Simulation summary

| Crystal | Symmetry | Case | Functional | Remark | Result | experiment |
|---|---|---|---|---|---|---|
| triclinic lead orthogermanate | P1 | - | rVV10 | without LO-TO splitting | highest phonon wavenumber at q = 0 (without LO–TO splitting) 646 cm-1 | - |
| tetragonal SrCo<sub>2</sub>Pb<sub>2</sub> | I4/mmm | - | r2SCAN | - | lowest zone-center optical phonon frequency (negative if imaginary) 56.13 cm-1 | - |
| tetragonal MnOsSi<sub>4</sub> | P4/mmm | - | AM05 | - | computed electronic band gap 0.00 eV | - |
| orthorhombic Mg<sub>3</sub>HgS<sub>2</sub>Se<sub>2</sub> | Pmm2 | - | HSE06 | - | mean atomic volume 25.2 Å³ per atom | - |
| VNi2Al2Ga | I4/mmm | - | PET-OMat-S (machine-learned potential) | - | mean atomic volume 12.8 Å³ per atom | - |
| VRu2Si | Fm-3m | - | vdW-DF-cx | not the ground state | density of electronic states g(E) within roughly 0.2 eV on either side of the Fermi level 0.904 states/eV per atom; average Fermi velocity 1.904 10⁵ m/s; spin polarization near the Fermi level 70.54 %; maximum spin magnetic moment on a single atom 0.796 μ_B | - |
| Ag2CdSnSTe3 | Cm | -2% uniaxial strain along [010] | r2SCANh | - | computed E<sub>g</sub>^dir 0.686 eV | - |
| LaScTa2O8 | C2, monoclinic | -3% biaxial strain in the (100) plane, other dimensions held | PBEsol | - | strain energy per atom 28.11 meV atom⁻¹; mean in-plane normal stress in the tension-positive convention -13.12 GPa | - |
| tetragonal AgGa<sub>2</sub>AsSe<sub>2</sub> | I-4m2 | - | PBEsol | - | compression modulus 62 GPa | - |
| MgZnTe2 | Pmc21 | - | HSE06 | - | computed electronic band gap 2.54 eV | - |
| InAl3Bi4 | Cm | - | AM05 | - | ΔE<sub>f</sub> 0.11 eV atom⁻¹ | - |
| normal spinel Mg2TiO4 | Fd-3m | - | r2SCAN | - | highest zone-center phonon frequency of the computed cell 782.0 cm-1 | - |
| tetragonal Ge<sub>5</sub>Si | I-4m2 | under biaxial strain of +1.6% in the (001) plane | rSCAN | - | computed electronic band gap 0.45 eV | - |
| cubic aluminum orthovanadate | F-43m | at p = 3 GPa | HSE12s | - | computed E<sub>g</sub>^dir 5.644 eV | - |
| rhombohedral GeSn<sub>8</sub>C | R3m | - | HSE06 | - | density of electronic states g(E) within roughly 0.2 eV on either side of the Fermi level 0.148 states/eV per atom | - |
| orthorhombic Ni<sub>5</sub>Ge | Cmmm | - | rev-vdW-DF2 | - | density of electronic states g(E) within roughly 0.2 eV on either side of the Fermi level 1.286 states/eV per atom; spin polarization near the Fermi level -20.90 %; maximum spin magnetic moment on a single atom 0.139 μ_B | - |
| MgZn2In2O6 | R3m | +2% biaxial strain in the (11-20) plane, other dimensions held | optPBE-vdW | - | computed electronic band gap 1.09 eV | - |
| monoclinic scandium orthovanadate | P2/c | - | PBEsol | - | compression modulus 165 GPa | ScVO4 (zircon, I41/amd): bulk modulus 178 GPa (300 K, high-pressure powder XRD) |
| hexagonal Ta<sub>3</sub>CN<sub>2</sub> | P-62m | - | r2SCAN | - | phonon resistivity ρ<sub>ph</sub> perpendicular to c at room temperature 19.37 μΩ-cm; ρ<sub>ph</sub>(300 K) along c 52.94 μΩ-cm; electron-phonon mass enhancement parameter λ 0.386; electron MFP at room temperature 5.160 nm | - |
| SrAgZnGa | R3m | on the lattice of SrPdZnGa | r2SCAN+rVV10 | - | density of electronic states g(E) within roughly 0.2 eV on either side of the Fermi level 0.447 states/eV per atom; average Fermi velocity 6.236 10⁵ m/s | - |
| orthorhombic titanium orthosilicate | Cmmm | - | N12 | - | ΔE<sub>f</sub> -2.79 eV atom⁻¹ | - |
| orthorhombic LiCd<sub>2</sub>InTe<sub>2</sub>Se<sub>2</sub> | Fmm2 | - | r2SCAN | - | ΔE<sub>f</sub> -0.78 eV atom⁻¹ | - |
| cubic VNb | Fd-3m | - | MACE-MPA-0 (machine-learned potential) | without LO-TO splitting | highest phonon wavenumber at q = 0 (without LO–TO splitting) 214 cm-1 | - |
| orthorhombic LiGaSSe | I2<sub>1</sub>2<sub>1</sub>2<sub>1</sub> | - | r2SCAN | - | ΔE<sub>f</sub> -1.13 eV atom⁻¹ | - |
| monoclinic BaSi<sub>4</sub>O<sub>9</sub> | C2 | - | DSH | - | computed E<sub>g</sub>^dir 8.272 eV | - |
| ScTi2N | Cmmm | - | PBEsol | - | lowest zone-center optical phonon frequency (negative if imaginary) 206.3 cm-1; electron-phonon mass enhancement parameter λ 0.346; electron MFP at room temperature 4.511 nm | - |
| hexagonal HfTiOS | P6<sub>3</sub>mc | - | MACE-MPA-0 (machine-learned potential) | doubtful: it relaxed to a cell whose proportions differ from the given one's by over 8% | mean atomic volume 13.5 Å³ per atom | - |
| pyrite-type GeN<sub>2</sub> | - | - | DD-r2SCANH | - | computed E<sub>g</sub>^dir 4.484 eV | - |
| cubic IrRhZnAl | F-43m | under biaxial strain of -2.4% in the (110) plane | r2SCAN | - | crystal density 12.45 g/cm3; ⟨d<sub>NN</sub>⟩ 2.522 Å; smallest first-neighbour distance of aluminum 2.520 Å; distance from aluminum to the furthest atom in its first coordination sphere 2.603 Å; out-of-plane strain normal to (110) 1.772 % | - |
| cubic Zr<sub>3</sub>NbO<sub>8</sub> | P-43m | - | HSE06 | - | mean atomic volume 10.9 Å³ per atom | - |
| Ni2PdIn | P4/mmm | - | SCAN | - | mean atomic volume 13.7 Å³ per atom | - |
| cubic TiZr<sub>3</sub> | Pm-3m | - | PBEsol | - | density of electronic states g(E) within roughly 0.2 eV on either side of the Fermi level 1.533 states/eV per atom; average Fermi velocity 4.009 10⁵ m/s; Drude plasma energy ħω_p averaged over directions 6.105 eV; (ρλ)_avg over directions 5.966 10⁻¹⁶ Ω m²; in-plane Drude plasma frequency 6.136 eV; Drude plasma energy ħω_p along the c axis 6.118 eV | - |